{"formula": "MoN2Ti", "sg": "P-6m2, #187", "xc": "r2SCAN", "remark": "without LO-TO splitting", "top optical phonon [cm⁻¹]": 572}
{"formula": "rock-salt MgS", "sg": "Fm-3m", "case": "at 5 GPa", "xc": "PBEsol", "remark": "without LO-TO splitting", "top optical phonon [cm⁻¹]": 283, "experiment": "MgS (Fm-3m) at ambient pressure: highest zone-centre phonon 240 cm⁻¹ (infrared spectroscopy)"}
{"formula": "HInO2", "sg": "Pmn2_1, #31", "xc": "PBEsol", "remark": "doubtful; without LO-TO splitting", "top optical phonon [cm⁻¹]": 1857}
{"formula": "Ca2ZnN2", "sg": "I4/mmm", "case": "-0.8% biaxial strain in the (001) plane", "xc": "PBEsol", "remark": "without LO-TO splitting", "top optical phonon [cm⁻¹]": 676}
{"formula": "fluorite-type H2La", "sg": "Fm-3m, #225", "case": "+3% biaxial strain parallel to (001)", "xc": "PBE", "remark": "without LO-TO splitting", "top optical phonon [cm⁻¹]": 919}
{"formula": "β-cristobalite-type GeO2", "sg": "I-42d, #122", "xc": "PBEsol", "remark": "without LO-TO splitting", "top optical phonon [cm⁻¹]": 895, "experiment": "GeO2 (rutile-type, P42/mnm): highest zone-centre phonon 873 cm⁻¹ (300 K, micro-Raman spectroscopy)"}
{"formula": "antifluorite Li2S", "sg": "Fm-3m, #225", "case": "+4.5% [110]/[001] shear strain", "xc": "revPBE", "remark": "without LO-TO splitting", "top optical phonon [cm⁻¹]": 388, "experiment": "unstrained Li2S (Fm-3m): highest zone-centre phonon 373 cm⁻¹ (powder, Raman spectroscopy)"}
{"formula": "gray tin (Sn)", "case": "under uniaxial strain of +1% in the [111] direction", "xc": "GFN1-xTB (tight binding)", "remark": "without LO-TO splitting", "top optical phonon [cm⁻¹]": 214, "experiment": "Sn (diamond cubic (alpha-Sn), Fd-3m): highest zone-centre phonon 198 cm⁻¹ (film, 300 K, Raman spectroscopy)"}
{"formula": "In2Ni", "sg": "I4/mcm, #140", "xc": "r2SCAN", "remark": "without LO-TO splitting", "top optical phonon [cm⁻¹]": 201}
{"formula": "HfPdSi", "sg": "F-43m, #216", "xc": "PBEsol", "remark": "without LO-TO splitting", "top optical phonon [cm⁻¹]": 272}
{"formula": "In2PAs", "sg": "P-4m2", "xc": "PET-OMAD-S (machine-learned potential)", "remark": "without LO-TO splitting", "top optical phonon [cm⁻¹]": 297}
{"formula": "rutile SnO2", "sg": "P42/mnm", "xc": "PBEsol", "remark": "without LO-TO splitting", "top optical phonon [cm⁻¹]": 734, "experiment": "highest zone-centre phonon 781 cm⁻¹ (Raman)"}
{"formula": "fluorite-type LuH2", "sg": "Fm-3m", "xc": "r2SCAN", "remark": "without LO-TO splitting", "top optical phonon [cm⁻¹]": 1223, "experiment": "highest zone-centre phonon 1200 cm⁻¹ (powder, Raman spectroscopy)"}
{"formula": "CuRu3", "sg": "P-6m2, #187", "xc": "PBEsol", "remark": "without LO-TO splitting", "top optical phonon [cm⁻¹]": 287}
{"formula": "antifluorite Li2Se", "xc": "PBEsol", "remark": "without LO-TO splitting", "top optical phonon [cm⁻¹]": 353}
{"formula": "2H delafossite CuGaO2", "xc": "PBEsol", "remark": "without LO-TO splitting", "top optical phonon [cm⁻¹]": 749, "experiment": "CuGaO2 (rhombohedral delafossite, R-3m): highest zone-centre phonon 729 cm⁻¹ (Raman spectroscopy)"}